DFT results

According to DD-r2SCANH, Al1 B1 N2 (Pc) (+1.5% uniaxial strain along [001]) has a computed band gap of 4.70 eV.
According to HSE, Al5 Rh1 (P-62m) has a computed band gap of 0.00 eV.
According to r2SCAN+rVV10, As1 Fe4 Sb1 (Imma) has a computed band gap of 0.00 eV.
At the MS-PBEl level, Hf3In (Pm-3n) shows a computed band gap of 0.00 eV.
When FeSi (cubic B20, P213) at ambient pressure is measured, the band gap is 0.07 eV (single crystal, 10 K, infrared reflectivity with Kramers-Kronig analysis). At the MS2 level, B2 iron monosilicide (at 12 GPa) shows a computed band gap of 0.00 eV.
At the HSE level, Pt2 Re1 Ti3 (P4/mmm) shows a computed band gap of 0.00 eV.
At the HSE level, Al3 Hf2 Nb2 (P6/mmm) (on the lattice of Hf2Zr2Al3) shows a computed band gap of 0.00 eV.
According to HSE, Ca1 Ga2 Li2 Sc1 (P-3m1) (on the lattice of CaScCu2Ga2) has a computed band gap of 0.00 eV.
Experimentally, Fe2 Ge2 La1 (I4/mmm) has a band gap of 0 eV (a metal, no gap). According to HSE, Fe2 Ge2 La1 (I4/mmm) has a computed band gap of 0.00 eV.
According to HSE, LaYAg2 (P4/mmm) has a computed band gap of 0.00 eV.
According to HSE, Ag2 Ga1 In1 S1 Se3 (P1) has a computed band gap of 1.34 eV.
At the PBE0 level, BeZnTe2 (P-4m2) shows a computed band gap of 3.20 eV.